Calculated properties

We ran HSE on Ba₂LaTaO₆ in R-3 (uniaxial strain ∥ [1-100]: +2.4%) (remark: doubtful: a reported test of magnetic order or of stability may not show what is said of it) and found that its energy difference ΔE with respect to the unstrained lattice is 2.512 meV atom⁻¹.

When WV₃N₄ in Cmm2 is calculated with GGA-PBEsol, the Debye temperature from elastic constants is 874.1 K.

When CaAl₂B₂O₇ in R32 (P = 4 GPa) is calculated with HSE, the calculated smallest direct gap is 6.651 eV.

Experimentally, Zn2SiO4 (R-3) has a volume of 12.42 Å³/atom (diffraction). We ran MACE-MPA-0 (machine-learned potential) on zinc silicate in I-42d and found that its average volume per atom is 12 Å³/atom.

We ran HSE on BaMnGa₂Ge in P4/mmm ((100) in-plane biaxial strain of +2.4%) and found that its lowest zone-center optical phonon frequency (negative if imaginary) is 101.1 cm^-1.

We ran GGA-PBEsol on magnesium hexafluorotitanate in Fm-3m and found that its static k value is 6.

When YScBi₂O₈ in P2 is calculated with r²SCAN, the electron effective mass is 0.41 m_0.

When HfZrB₄ in Immm (cell parameters taken from HfTaB₄) is calculated with r2SCAN+D3(BJ)-ATM+SOC, the DOS within ~0.2 eV of EF is 0.095 states/eV per atom.